CsH in Fd-3m | r²SCAN+rVV10 | enthalpy of formation 0.13 eV/atom; vs observed: CsH (cubic, Fm-3m): formation enthalpy = -0.259 eV/atom
BaMn$_2$O$_8$ in No. 70 | r²SCAN+U | magnetic moment per atom 0.00 μB/atom
KCuS in No. 129 | r²SCAN+rVV10 | magnetic moment per atom 0.00 μB/atom
K$_2$PdCl$_4$ in No. 123 | DFT (PBE) | enthalpy of formation -1.43 eV/atom; vs observed: formation enthalpy = -259 kcal/mol
Sr2Co2O5 in Pmmm | DFT (r2SCAN) | volume per atom 12.6 Å^3/atom; vs observed: Sr2Co2O5 (Ima2): volume = 13.36 Å³/atom (diffraction)
Li5Ni2NbO8 in Pc | DFT (r2SCAN) | D$_{calc}$ 4.42 g cm⁻³ | energy above the lowest-energy combination of other phases 12 meV atom⁻¹ | cohesive energy (E$_{coh}$) 4.98 eV/atom
CuPaO$_4$ in No. 129 | hybrid DFT (HSE06) | calculated energy gap 2.44 eV
GdPdAuIn in No. 216 | DFT (r2SCAN) | volume per atom 20.5 Å^3/atom